With PET-OMat-S (machine-learned potential), we obtain for Ag2AuIn in P4/mmm, no. 123 a cell volume per atom of 19 Å³/atom. With r2SCAN meta-GGA, we obtain for Cu2Zr3 in I4/mmm, no. 139 a cell volume per atom of 18 Å³/atom. Calculations on Br2Cl4Cs2Hf in C2/m, no. 12 (+3% equibiaxial strain in (100)) with PET-OMAD-S (machine-learned potential) yield a cell volume per atom of 33 Å³/atom. With PET-OMat-S (machine-learned potential), we obtain for HfTi2In3 in P-3m1 a cell volume per atom of 20 Å³/atom. Calculations on FeNb2V3 in R-3m, no. 166 with SevenNet-l3i5 (machine-learned potential) yield a cell volume per atom of 15 Å³/atom. With DFT-LDA, we obtain for B2 MnRh a cell volume per atom of 13 Å³/atom. In the lab, it shows a volume of 14.20 Å³/atom (diffraction). With SCAN+rVV10, we obtain for HgS5Zn4 in I-4m2, no. 119 a cell volume per atom of 20 Å³/atom. With BEEF-vdW, we obtain for Br2ClTl3 in Immm, no. 71 a cell volume per atom of 40 Å³/atom. With SevenNet-0 (machine-learned potential), we obtain for Ni4PdSc in F-43m, no. 216 (under uniaxial strain of -3% in the [110] direction) a cell volume per atom of 13 Å³/atom. With DFT (PBEsol), we obtain for InOPb3 in Pm-3m, no. 221 a cell volume per atom of 25 Å³/atom. Calculations on wolframite-type nickel molybdate in P2/c, no. 13 with PET-OMat-S (machine-learned potential) (remark: not the ground state) yield a cell volume per atom of 11 Å³/atom. With HSE06 hybrid DFT, we obtain for Ag2AlAu2 in I4/mmm, no. 139 a cell volume per atom of 17 Å³/atom. With PET-MAD-S 1.6 (machine-learned potential), we obtain for β-HfMo2O8 in C2/c (-2% biaxial strain in the (001) plane) a cell volume per atom of 13 Å³/atom. Calculations on BiLi2Te4Y in P2/m, no. 10 with BEEF-vdW yield a cell volume per atom of 30 Å³/atom. Calculations on Cd3MgS3Te in R3m, no. 160 with HSE06 hybrid DFT yield a cell volume per atom of 27 Å³/atom. Calculations on Mg6HfO8 in Fm-3m with r2SCAN meta-GGA yield a cell volume per atom of 10 Å³/atom. With DFT (PBEsol), we obtain for CoGe3La in I4mm, no. 107 a cell volume per atom of 18 Å³/atom. Experiment gives it a volume of 18.67 Å³/atom (diffraction). With rSCAN, we obtain for AlMgY2 in P4/mmm, no. 123 a cell volume per atom of 25 Å³/atom. Calculations on GeNiO3 in R-3, no. 148 with rigid-ion Morse (force field) yield a cell volume per atom of 10 Å³/atom. With SevenNet-l3i5 (machine-learned potential), we obtain for Ni2Sc2Si in Immm, no. 71 (-0.75% equibiaxial strain in (001)) a cell volume per atom of 15 Å³/atom. With rigid-ion Morse (force field), we obtain for ZrSnO4 in Cmmm a cell volume per atom of 12 Å³/atom. Calculations on BaO3Ta in Pm-3m, no. 221 with LDA+SOC yield a cell volume per atom of 13 Å³/atom. With MS1, we obtain for Al3GaPt4 in P4/mmm, no. 123 a cell volume per atom of 14 Å³/atom. Calculations on Ag2Ru5 in I4/mmm, no. 139 with PET-MAD-S 1.6 (machine-learned potential) yield a cell volume per atom of 15 Å³/atom. Calculations on CsHO in Cmc2_1, no. 36 with r2SCAN meta-GGA yield a cell volume per atom of 19 Å³/atom. With OFR2, we obtain for AlB2-type titanium diboride a cell volume per atom of 9 Å³/atom. In experiments on it, the volume is 8.59 Å³/atom (diffraction). With DFT (PBEsol), we obtain for Pb4SeTe3 in P4/mmm, no. 123 (-3% equibiaxial strain in (110)) a cell volume per atom of 30 Å³/atom. With MS2, we obtain for NbCu in P4/mmm a cell volume per atom of 15 Å³/atom. Calculations on AgCu in Pm-3m, no. 221 with PET-OMat-S (machine-learned potential) yield a cell volume per atom of 15 Å³/atom. Calculations on NiSn in P63/mmc with BLYP yield a cell volume per atom of 19 Å³/atom. Experimentally, it has a volume of 18.18 Å³/atom (diffraction). With HSEsol, we obtain for Li2LaGaO4 in I-42m a cell volume per atom of 11 Å³/atom. Calculations on AgO4VZn in I-4, no. 82 (-0.8% equibiaxial strain in (100)) with DFT (PBEsol) yield a cell volume per atom of 15 Å³/atom.